{"compound": "orthorhombic Ag3PS4", "space_group": "Pmn21", "method": "PBE+D3(BJ)", "calculated bandgap energy [eV]": 1.16, "observed": "optical gap = 2.43 eV (at room temperature, by diffuse reflectance)"}
{"compound": "monoclinic SnGeSb4Te8", "space_group": "Cm", "system": "two-dimensional (2D) nanosheet, 1-layer slab", "method": "HSE06@PBE", "calculated bandgap energy [eV]": 0.47}
{"compound": "monoclinic BaSnS2", "space_group": "P21/c", "method": "PBE", "calculated bandgap energy [eV]": 1.62, "observed": "band gap = 2.4 eV (monoclinic)"}
{"compound": "PtNiSi2", "space_group": "Pmc21", "system": "(110) surface, 9.0 Å film", "method": "LDA", "calculated bandgap energy [eV]": 0.00}
{"compound": "InGaAlP3", "space_group": "P3m1", "method": "HSE06@PBE", "calculated bandgap energy [eV]": 1.95}
{"compound": "trigonal CaH2O2", "space_group": "P-3m1", "system": "two-dimensional (2D) nanosheet, layer count 3", "method": "PBE+D3(BJ)", "calculated bandgap energy [eV]": 3.73}
{"compound": "monoclinic CsAg3S2", "space_group": "C2/m", "system": "(100)-oriented surface, 21.9 Å thick film", "method": "LDA", "calculated bandgap energy [eV]": 0.43}
{"compound": "orthorhombic MgSiN2", "space_group": "Pna21", "system": "(100) surface, 7.9 Å film", "method": "PBEsol", "calculated bandgap energy [eV]": 2.20, "observed": "bulk MgSiN2 (wurtzite-type superstructure, orthorhombic, Pna21): band gap = 5.6 eV (powder, X-ray absorption and emission spectroscopy)"}
{"compound": "rhombohedral Sb2Se2Te", "space_group": "R-3m", "system": "two-dimensional (2D) nanosheet, layer count 3", "method": "PBEsol+D3", "calculated bandgap energy [eV]": 0.31}
{"compound": "orthorhombic tridymite (SiO2)", "space_group": "C2221", "method": "HSE06", "calculated bandgap energy [eV]": 7.28, "observed": "SiO2 (phase not stated): band gap = 9.0 eV (indirect)"}
{"compound": "hexagonal InAlO3", "space_group": "P63/mmc", "system": "(10-10)-oriented surface, 8.5 Å thick film", "method": "HSE06@PBE", "calculated bandgap energy [eV]": 3.03}
{"compound": "monoclinic Cu2GeSe3", "space_group": "Cc", "system": "(010)-oriented surface, 5.9 Å thick film", "method": "PBEsol", "calculated bandgap energy [eV]": 0.00, "observed": "bulk Cu2GeSe3 (Cc): band gap = 0.81 eV (300 K, optical absorption edge)"}